DFT results

1. Ga4PAs3 (Amm2, No. 38): PBEsol calculated direct gap E_g,dir 0.700 eV [observed: Ga4PAs3 (alloy, F-43m): band gap = 1.72 eV (film, photoluminescence)]
2. TiSi4C5 (R3m, No. 160), -1.2% biaxial strain in the (11-20) plane: PBE E(ε) − E(0) 4.791 meV/atom, mean in-plane stress σ_∥ (positive = tensile) -5.789 GPa